Simulation summary

compound  space group  system  theory  result  experimental value
WSSe  Pm  sheet, 4 layers  rVV10  computed E_gap 0.98 eV  WSSe (P3m1): optical gap 1.9 eV (film, 1 layer, 0 K, photoluminescence)
W3CrB4(1 0 0) surface  Imm2  film thickness 7.7 Å  HSE06  electronic density of states near the Fermi level (within about 0.2 eV) 0.446 states/eV per atom  -
Y4TaN5(1 1 0) surface  I4  film thickness 5.3 Å  HSEsol  computed E_gap 0.00 eV  -
MgMnBr6  P-1  -  r2SCAN  ρ 4.415 g/cm^3; ⟨d_NN⟩ 2.497 Å; avg. distance from Mn to its 6 NNs 2.470 Å  -